DFT results

According to LDA, Na3As (P63/mmc) has a computed smallest direct gap of 0.196 eV.
At the PBE level, RbLaS2 (R-3m, #166) (+1% biaxial strain in the (0001) plane) shows a computed smallest direct gap of 2.927 eV.
At the PBEsol level, SrGeS3 (R3m, #160) shows a computed smallest direct gap of 0.551 eV.
At the HSE06@PBE level, Sn2GeSiO8 (I-4, #82) shows a computed smallest direct gap of 3.075 eV.
At the HSE06@PBE level, SnSSe (P6_3mc, #186) shows a computed smallest direct gap of 1.559 eV.
According to PBE0, ordered Sn0.5Si0.5Se2 (P2, #3) has a computed smallest direct gap of 2.581 eV.
According to HSE06, CuCl (I4_1/amd, #141) has a computed smallest direct gap of 2.755 eV. When CuCl (F-43m) is measured, the band gap is 3.4 eV.
At the HSE06@PBE level, BaSrZr2O6 (Cmcm, #63) (-1.6% biaxial strain in the (001) plane) shows a computed smallest direct gap of 5.232 eV.